{"compound": "Li₂VO₃ (010)", "space_group": "Cc", "system": "12.7 Å slab", "method": "DFT-r2SCAN", "workfunction [eV]": 5.0}
{"compound": "CuSe2", "space_group": "Pnnm", "system": "(010) surface, 12.5 Å film", "method": "DFT-PBE", "workfunction [eV]": 5.1}
{"compound": "TaN", "system": "(10-10) thin film, ≈8 Å thick, Ta → Ru substitution at the outermost Ta sites", "method": "revPBE", "workfunction [eV]": 4.3}
{"compound": "ZrNi₄As₂ (001)", "space_group": "P4₂/mnm", "system": "9.3 Å slab", "method": "DFT-r2SCAN", "workfunction [eV]": 4.5}
{"compound": "Hf₂ZrCN₂ (10-10)", "space_group": "P-3m1", "system": "8.4 Å slab", "method": "DFT-PBEsol", "workfunction [eV]": 3.9}
{"compound": "MnNiTe2", "space_group": "P-3m1", "system": "(10-10) surface, 13.9 Å film", "method": "DFT-PBE", "workfunction [eV]": 4.6}
{"compound": "MnP-type PdSn (100)", "system": "9.1 Å slab", "method": "DFT-r2SCAN", "workfunction [eV]": 4.4}
{"compound": "C49 TiSi₂ (100)", "space_group": "Cmcm", "system": "7.0 Å slab", "expt.": "TiSi2 (Fddd): work function 3.95 eV", "method": "DFT-r2SCAN", "workfunction [eV]": 4.4}
{"compound": "Ge₂Si", "space_group": "I4/mmm", "system": "ultrathin sheet, 4L", "method": "DFT-r2SCAN", "workfunction [eV]": 4.6}
{"compound": "Li₂AuGa (110)", "space_group": "F-43m", "system": "8.7 Å slab", "method": "DFT (LDA)", "workfunction [eV]": 3.9}
{"compound": "InSbTe₃", "system": "neutral Sb vacancy (V_{Sb}) in a sheet, cell size N_atoms = 20", "method": "DFT-PBE", "remark": "doubtful", "workfunction [eV]": 4.9}
{"compound": "MnGaGe", "space_group": "P4/nmm", "system": "(100) surface, 3.9 Å film", "method": "DFT-r2SCAN", "workfunction [eV]": 4.4}
{"compound": "Hf2ZrC3", "space_group": "Immm", "system": "(001) surface, 9.8 Å film", "method": "DFT (LDA)", "workfunction [eV]": 3.8}
{"compound": "Ta2NbC3", "space_group": "Immm", "system": "(001) surface, 9.5 Å film", "method": "DFT-PBE", "workfunction [eV]": 4.0}
{"compound": "CuRu₃ (111)", "space_group": "Pm-3m", "system": "6.5 Å slab", "method": "DFT-PBE", "workfunction [eV]": 5.0}
{"compound": "ordered Ta₀.₅Nb₀.₅Tc", "system": "(110) thin film, ≈9 Å thick, Ta → Zr substitution at the outermost Ta sites", "method": "rev-vdW-DF2", "workfunction [eV]": 4.6}
{"compound": "graphite (C)", "space_group": "P6₃/mmc", "system": "ultrathin sheet, 3L", "expt.": "C (graphene, P63/mmc): work function 4.34 eV (monolayer, film)", "method": "DFT-r2SCAN", "workfunction [eV]": 4.4}
{"compound": "Ti2NbN3", "space_group": "Immm", "system": "(001) surface, 9.1 Å film", "method": "DFT-PBEsol", "workfunction [eV]": 3.5}
{"compound": "GaIn2NAs2", "space_group": "I-4m2", "system": "(100) surface, 8.0 Å film", "method": "PBE+D3(BJ)", "workfunction [eV]": 4.5}
{"compound": "CaNi₂P₂ (100)", "space_group": "I4/mmm", "system": "5.8 Å slab", "method": "DFT-PBE", "workfunction [eV]": 3.9}
{"compound": "rock-salt YBi", "space_group": "Fm-3m", "system": "(001) surface, 9.5 Å film", "method": "DFT-PBEsol", "workfunction [eV]": 3.9}
{"compound": "B2 NiAl (110)", "system": "4.0 Å slab", "expt.": "work function 4.81 eV (CsCl structure (B2), (110) face, photoemission low-energy cutoff)", "method": "DFT-PBEsol", "workfunction [eV]": 4.8}
{"compound": "Ta2O5", "system": "(010) film, about 13 Å thick, with Se for the outermost O", "method": "DFT-r2SCAN", "workfunction [eV]": 4.4}
{"compound": "Al₃Ag (111)", "space_group": "Pm-3m", "system": "9.3 Å slab", "method": "PBE+D3", "workfunction [eV]": 4.1}